Simulation summary

EuOBr (space group R-3m) by DFT-HSE06 -> magnetic moment per atom 2.00 μB/atom
Au3AgPb4 (space group R3), on the lattice of Au3AgSn4 by DFT-PBEsol -> calculated electronic band gap 0.00 eV
Li2TlCsBr4 (space group I-42m) by PET-OMat-S (machine-learned potential) -> average volume per atom 35.8 Å^3/atom
LiCrS2 (space group P-3m1) by WC (remark: not the ground state) -> calculated electronic band gap 0.50 eV
Au6PNbS8 (space group P-4m2) by SevenNet-l3i5 (machine-learned potential) -> formation energy per atom -0.15 eV per atom
Sc3Y2Ga2N7 (space group R3m), +2.4% biaxial strain in the (0001) plane by DFT-HSE06 -> calculated direct band gap 2.348 eV
Li3AgLu4Se8 (space group P-3m1) by optPBE-vdW -> hole effective mass m_h* harmonically averaged over directions 0.366 mₑ
AgRbF6 (space group R-3) by r2SCAN0 -> calculated electronic band gap 4.79 eV
pyrochlore Ta2Ca2O7, +2% biaxial strain in the (001) plane by DFT-HSE06 -> crystal density 6.304 g/cm3, mean nearest-neighbour (NN) spacing 2.063 angstrom, minimum first-shell coordination distance d_min of Ta 1.977 angstrom, first-shell Ta bond distance (max.) 1.998 angstrom, strain perpendicular to the (001) plane -1.383 %
ZrKTe2 (space group R3m) by DFT-HSE06 -> calculated electronic band gap 0.00 eV
Mo2Co5Rh (space group Amm2), +1% biaxial strain in the (010) plane by HSE03 -> magnetic moment per atom 0.83 μB/atom
MoSi7C8 (space group P3m1) by DFT (LDA) -> density of states within about 0.4 eV of the Fermi energy 0.122 states/eV per atom
Sc2Te3 (space group R-3c) by DFT (LDA) (remark: doubtful) -> average electron effective mass 0.71 mₑ
rhombohedral MnLa2NiO6 (space group R-3) by DFT-r2SCAN -> magnetic moment per atom 0.50 μB/atom; vs measured: MnLa2NiO6 (P21/c): net moment = 0.495 μB/atom (roughly, at 5 K, from the saturation magnetisation, on a polycrystal)
In3Y3Si (space group Imm2), on the lattice of La3In3Si by DFT-PBEsol (remark: doubtful: the average over energy may be far from the value at the Fermi level itself, and can even change the other way) -> density of states within about 0.2 eV of the Fermi energy 0.802 states/eV per atom
C14H12O8S4 (space group P-1), at 4.5 GPa by HSE06+D3(BJ) -> calculated electronic band gap 1.46 eV
FeCaLiO3 (space group C2) by DFT (LDA) -> maximum local spin moment 3.705 μ_B
PdCr2B2 (space group Immm) by DFT-PBEsol (remark: not the ground state; doubtful) -> density of states within about 0.2 eV of the Fermi energy 0.664 states/eV per atom
ordered In0.75Ga0.25P0.75Sb0.25 (space group Cm), +3% uniaxial strain along [010], other dimensions held by DFT-PBEsol -> strain energy 7.156 meV atom⁻¹, tension-positive uniaxial stress 2.916 GPa
TiZrHfSe6 (space group P312), +1.5% biaxial strain in the (0001) plane by vdW-DF-cx -> calculated electronic band gap 0.25 eV
SnPb4Se2Te3 (space group R3m), at 4 GPa by DFT-HSE06 -> average volume per atom 29.6 Å^3/atom
KTlCa2Br6 (space group R3), on the lattice of KTlPb2Br6 by SCAN -> average electron effective mass 0.80 mₑ
V6ON5 (space group I4/mmm), on the lattice of Nb6ON5 by DFT-HSE06 -> calculated electronic band gap 0.00 eV
C3H9ClSi (space group P21/m) by PET-OMAD-S+D3(BJ) (machine-learned potential) -> average volume per atom 10.2 Å^3/atom; vs measured: volume = 11.72 Å³/atom (157 K, diffraction)
GaCoKF6 (space group P312) by DFT-HSE06 -> magnetic moment per atom 0.33 μB/atom
ZnHg5S2Te4 (space group P3m1) by PET-MAD-S 1.6 (machine-learned potential) (remark: without LO-TO splitting) -> top zone-centre optical mode 288 cm-1
Heusler NbCo2Al (space group Fm-3m) by DFT-r2SCAN -> density of states within about 0.2 eV of the Fermi energy 0.210 states/eV per atom, mean magnitude of the group velocity on the Fermi surface 4.509 10⁵ m/s, spin polarisation near the Fermi level 99.98 %, maximum local spin moment 1.181 μ_B; vs measured: ordered moment = 0.67 μB (for Co)
PdMn2Zr3 (space group P4/mmm) by WC (remark: doubtful: the average over energy may be far from the value at the Fermi level itself, and can even change the other way) -> density of states within about 0.2 eV of the Fermi energy 0.596 states/eV per atom
Y2CrTeO8 (space group Cmmm) by DFT-HSE06 -> magnetic moment per atom 0.17 μB/atom
Sn2GeS3 (space group C2/c), on the lattice of Sn2GeSe3 by DFT-r2SCAN (remark: doubtful: the gap is so narrow that the bands may be crossed or inverted) -> calculated direct band gap 0.215 eV
SnV3O8 (space group P2), +1.5% biaxial strain in the (100) plane by MACE-MPA-0 (machine-learned potential) -> strain energy 3.633 meV atom⁻¹, mean in-plane stress σ_∥ (positive = tensile) 3.580 GPa
CO2 (space group R-3m), at 1 GPa by rVV10 -> strong-absorption onset (α = 10 μm⁻¹) 7.482 eV, reflectance at 589 nm 6.151 %, refractive index at 589 nm 1.660, extinction coefficient κ (λ = 589 nm) 0.000, refractive index at 193 nm 2.072, extinction coefficient κ (λ = 193 nm) 0.000; vs measured: CO2 (solid, Pa-3) at ambient pressure: refractive index = 1.41 (at 589 nm)